Calculated properties

When the Ti5AlSb2(110) surface (space group I4/mcm) is calculated with r2SCAN, the work function is 4.13 eV.
We ran DD-r2SCANH with spin-orbit coupling on ZnC5PO3NH6Cl2 (space group P21/c) and found that its theoretical band gap is 6.33 eV.
We ran r2SCAN on Th3Pt4 (space group R-3) and found that its bulk modulus is 136 GPa.
When Ho6Mn23 (space group Fm-3m) is calculated with r2SCAN, the formation energy is -0.11 eV/atom.
When CaCd3O4 (space group Cmmm) is calculated with r2SCAN, the net magnetic moment is 0.00 μB/atom.
When BaPd5 (space group P6/mmm) is calculated with r2SCAN, the net magnetic moment is 0.00 μB/atom.
When wolframite-type InVO4 (space group P2/c) is calculated with the RPA on the volume (on r2SCAN's orbitals), the volume by the RPA is 10.99 Å³ per atom. Experimentally, InVO4 (Cmcm) has a volume of 13.53 Å³/atom (diffraction).
When CaFeB (space group P4/nmm) is calculated with r2SCAN+rVV10, the density is 3.37 g/cm³, the energy above competing phases is 88 meV/atom, the cohesive energy is 4.62 eV/atom and the states at Fermi level is 0.57 per eV per atom.
We ran r2SCAN on the Sc5AlSe4(001) surface (space group I4/m) and found that its surface energy is 0.59 J/m2.
When ZrAl2Ge (space group I-4m2) is calculated with r2SCAN, the volume is 17.1 Å³/atom.
We ran r2SCAN+rVV10 on the Sn3S4(001) surface (space group C2/m) and found that its surface energy is 0.22 J/m2.
We ran r2SCAN on the tetragonal spinel CuRh2O4(103) surface and found that its surface energy is 1.48 J/m2.
We ran r2SCAN on LiNiO2 (space group C2/m) (remark: the magnetic order is undecided) and found that its net magnetic moment is 0.25 μB/atom.
We ran r2SCAN+rVV10 on BaBeF4 (space group Pnma) and found that its shear modulus is 22 GPa and its Young's modulus is 59 GPa.
We ran r2SCAN on Mn3Ni (space group I4/mmm) and found that its bulk modulus is 111 GPa.
We ran r2SCAN+U on the MgMo2O4(111) surface (space group Fd-3m) and found that its surface energy is 1.84 J/m2.